With optB88-vdW, we obtain for MoReS4 in P-6m2 (external pressure of 1.5 GPa) a density of states within about 0.2 eV of the Fermi level of 0.638 states/eV per atom.
With revTPSS, we obtain for MgNi2Si in P63/mmc a density of states within about 0.2 eV of the Fermi level of 0.534 states/eV per atom.
Calculations on Pb5Zr3Ti2O15 in R3m with PBE yield a hole mass (harmonic mean over directions) of 0.807 m_e.
With PBE+D3(BJ), we obtain for AlB5N6 in P-62m (-3% uniaxial strain along [1-100]) (remark: doubtful) a mean electron effective mass of 0.71 electron masses.
With MS2, we obtain for MoFeB in P-62m (constrained to the NbFeB lattice) (remark: doubtful) a net magnetic moment of 0.44 μB per atom.
Calculations on Ta2NbMoC4 in Cm with PBE yield a lattice constant a of 10.40 Å, a lattice constant b of 3.143 Å, a lattice constant c of 5.489 Å, a density of 11.26 g/cm³, a mean distance to the nearest neighbour of 2.199 Å and a β of the conventional cell of 100.1 °.
Calculations on LuCu4Al8 in I4/mmm (+1% equibiaxial strain in (001)) with PBE yield a volume of 15.5 Å³ per atom.
With PBE, we obtain for ZrTiO4 in Pmmm a hole mass (harmonic mean over directions) of 2.411 m_e.
Calculations on Sn2S3Se in P3m1 ([11-20], [1-100] shear strain component = +0.75%) with HSE06@PBE yield a calculated smallest direct gap of 1.741 eV.
Calculations on CdZn2Se3 in P3m1 with r2SCAN yield a bulk modulus of 60 GPa.
With WC, we obtain for InGaN2 in P-4m2 a calculated band gap of 0.28 eV. In the lab, In0.5Ga0.5N (alloy, wurtzite, P63mc) shows a band gap of 1.75 eV (film, 295 K, optical absorption).
Calculations on In3GaP4 in P-43m with HSE06 yield a calculated smallest direct gap of 1.731 eV. As measured, In0.75Ga0.25P (P63mc) has a band gap of 1.6 eV (nanostructure, 10 K, photoluminescence assigned to band-to-band emission).
Calculations on MgZn4O5 in R3m (-0.5% equibiaxial strain in (0001)) with PBEsol yield a calculated smallest direct gap of 0.909 eV. Measurements on Zn0.8Mg0.2O (alloy, Fm-3m) find a smallest direct gap of 4.73 eV (film, abstract says band gap).
With r2SCAN, we obtain for Mg6ZnO7 in R-3m (+2% [11-20] uniaxial strain, lateral dimensions fixed) a hole mass (harmonic mean over directions) of 1.692 m_e, an energy relative to the unstrained cell of 3.906 meV/atom and a uniaxial stress, positive in tension of 6.548 GPa.
Calculations on SnO in Cmc21 with LDA (remark: doubtful: it relaxed to a cell whose proportions differ from the given one's by over 8%) yield a volume of 16.1 Å³ per atom. In experiments on it, the volume is 19.88 Å³/atom (diffraction).
With SevenNet-l3i5 (machine-learned potential), we obtain for Zr2TaNb2N5 in Imm2 (+3% [100] uniaxial strain, lateral dimensions fixed) an energy relative to the unstrained cell of 11.65 meV/atom and a uniaxial stress, positive in tension of 10.67 GPa.
Calculations on tausonite (SrTiO3) with HSE06 yield a calculated smallest direct gap of 3.628 eV. When SrTiO3 (Pm-3m) is measured, the smallest direct gap is 3.75 eV (cubic perovskite, Γ-Γ).
Calculations on Tl4C2TeSe in R3m with PET-OMAD-S (machine-learned potential) (remark: without LO-TO splitting) yield a highest zone-center phonon frequency of 457 cm⁻¹.
With MACE-MPA-0 (machine-learned potential), we obtain for FePt3Co2 in Pmmm a lowest optical phonon at the zone centre (negative if imaginary) of 41.73 cm⁻¹.
With PET-MAD-S 1.6 (machine-learned potential), we obtain for Sr2SnTiO6 in I4/m (-1% equibiaxial strain in (100)) a volume of 12.4 Å³ per atom.
Calculations on InAlSb2 in R3m with SevenNet-0+D3(BJ) (machine-learned potential) (remark: without LO-TO splitting) yield a highest zone-center phonon frequency of 289 cm⁻¹.
With SCC-DFTB (tight binding), we obtain for Si-I a volume of 20.3 Å³ per atom. In the lab, it shows a volume of 20.02 Å³/atom (300 K, diffraction).
With PBEsol, we obtain for SrPbTi2O6 in P4/mmm a volume of 11.9 Å³ per atom.
With PET-MAD-S 1.6 (machine-learned potential), we obtain for InAlAsBi in Pmm2 a lowest optical phonon at the zone centre (negative if imaginary) of 51.93 cm⁻¹.
Calculations on Ag2BiSbO6 in R3 with MACE-MPA-0 (machine-learned potential) (remark: doubtful: it relaxed to a cell whose proportions differ from the given one's by over 8%) yield a formation energy of -0.96 eV per atom.
Calculations on Hf3VCN3 in Amm2 with SCAN yield a net magnetic moment of 0.21 μB per atom.
Calculations on CoTi2 in Fm-3m with PBE (remark: without LO-TO splitting) yield a highest zone-center phonon frequency of 265 cm⁻¹.
Calculations on NaCl-type NbC (constrained to the NbN lattice) with SevenNet-l3i5 (machine-learned potential) yield a longitudinal speed of sound in a polycrystal of 8.654 km/s, a transverse speed of sound in a polycrystal of 4.814 km/s and an elastic Debye temperature of 716.8 K. As measured, unstrained NbC (NaCl type, Fm-3m) has a Debye temperature of 740 K (from elastic constants).
Calculations on PbGeO2Te in I4mm (constrained to the PbSnO2Te lattice) with r2SCAN+rVV10 yield a density of states within about 0.2 eV of the Fermi level of 0.527 states/eV per atom.
With PBEsol, we obtain for RbInS2 in I4/mcm (remark: without LO-TO splitting) a highest zone-center phonon frequency of 330 cm⁻¹.
Calculations on LaYAl2O6 in R32 (+1.5% equibiaxial strain in (10-10)) with PBE (remark: doubtful: the cells may differ in a second way, such as a distortion that only some of them made, so their differences needn't come from the stated change) yield an energy relative to the unstrained cell of 3.743 meV/atom and a mean in-plane stress, positive in tension of 4.773 GPa.
Calculations on a sheet of MoO3 with PBEsol yield a calculated smallest direct gap of 2.696 eV.